Calculated properties

formula & symmetry & case & theory & volume [Å³ per atom] & experiment \\
\hline
cesium hexafluoroarsenate & #148 & - & DFT-PBEsol & 17.1 & - \\
MgAgNiF6 & #163 & - & PBE+U & 12.3 & - \\
ZrCo6Ge3Si3 & #187 & - & DFT-PBEsol & 12.2 & - \\
Ba2LaCu2TlO7 & #25 & - & DFT-PBEsol & 14.6 & - \\
Zn2TeSe & #115 & (100) in-plane biaxial strain of -1% & RPBE & 28.1 & - \\
BAl3As4 & Amm2 & +1.5% biaxial strain in the (100) plane & GFN1-xTB (tight binding) & 19.8 & - \\
Fe7Ni & C2/m & +1% biaxial strain in the (001) plane & DFT (LDA) & 10.5 & - \\
Sn2GeSe3 & #164 & (10-10) in-plane biaxial strain of +3% & DFT-PBE & 27.3 & - \\
Ga3PAs2 & #156 & - & MACE-MPA-0 (machine-learned potential) & 22.8 & - \\
GeTe & F-43m & - & DFT (LDA) & 35.7 & GeTe (Fm-3m): volume 27.27 Å³/atom (diffraction) \\
ScCu2InO4 & #12 & -0.75% [001] uniaxial strain & PET-OMAD-S+D3(BJ) (machine-learned potential) & 12.8 & - \\
In3Al2As2Sb3 & #44 & -3% [001] uniaxial strain & PET-OMat-S (machine-learned potential) & 30.8 & - \\